Simulation summary

When TiWO5 (Amm2) is calculated with CHGNet 0.3.0 (machine-learned potential), the atomic volume is 13.4 Å^3/atom.
When MoWSe4 (P21/m, no. 11) is calculated with PBE+D3(BJ), the atomic volume is 20.3 Å^3/atom.
We ran DFT (PBE) on SnSiO4 (Cmmm, no. 65) and found that its atomic volume is 10.3 Å^3/atom.
We ran MACE-MPA-0 (machine-learned potential) on Sn3Pb2Si (P3m1) and found that its atomic volume is 35.0 Å^3/atom.
When beta-AgLi (Pm-3m, no. 221) (ε_[110] = +2%, uniaxial) is calculated with DFT (PBE), the atomic volume is 16.3 Å^3/atom. When unstrained AgLi (Pm-3m) is measured, the volume is 15.90 Å³/atom (diffraction).
When Ga2MgC2 (P-6m2, no. 187) is calculated with PET-OMat-S (machine-learned potential), the atomic volume is 13.9 Å^3/atom.
We ran MACE-MPA-0 (machine-learned potential) on NbTaK2O6 (P4/mmm, no. 123) and found that its atomic volume is 13.2 Å^3/atom.
We ran DFT (PBE) on TiSnPb2O6 (P4/mmm, no. 123) and found that its atomic volume is 13.4 Å^3/atom.
When niobium arsenide (NbAs) (I41md, no. 109) is calculated with DFT-LDA, the atomic volume is 16.8 Å^3/atom. Measurements on NbAs (I41md) find a volume of 17.39 Å³/atom (diffraction).
We ran SevenNet-l3i5 (machine-learned potential) on Mg2Zr3O8 (P63mc) and found that its atomic volume is 13.0 Å^3/atom.
When tantala (Ta2O5) (Cmmm, no. 65) is calculated with SevenNet-0+D3(BJ) (machine-learned potential), the atomic volume is 14.0 Å^3/atom. As measured, Ta2O5 (Pmmm) has a volume of 12.73 Å³/atom (diffraction).
We ran DFT (PBEsol) on SnRuSr2O6 (I4/m, no. 87) (ε_[110] = +4.5%, uniaxial) and found that its atomic volume is 13.0 Å^3/atom.
When scandium aluminate perovskite (-2.4% biaxial strain parallel to (001)) is calculated with PET-MAD-S 1.6 (machine-learned potential), the atomic volume is 9.0 Å^3/atom. As measured, unstrained ScAlO3 (Pnma) has a volume of 9.30 Å³/atom (diffraction).
When simple cubic bismuth (Pm-3m, no. 221) is calculated with PET-OMAD-S (machine-learned potential), the atomic volume is 33.3 Å^3/atom. In experiments on Bi (R-3m), the volume is 35.38 Å³/atom (diffraction).
We ran DFT (PBE) on HgMnS2 (P-4m2, no. 115) (remark: not the ground state) and found that its atomic volume is 24.2 Å^3/atom.
When chalcopyrite copper aluminium diselenide is calculated with PET-OMat-S (machine-learned potential), the atomic volume is 22.2 Å^3/atom. In the lab, CuAlSe2 (I-42d) shows a volume of 21.54 Å³/atom (diffraction).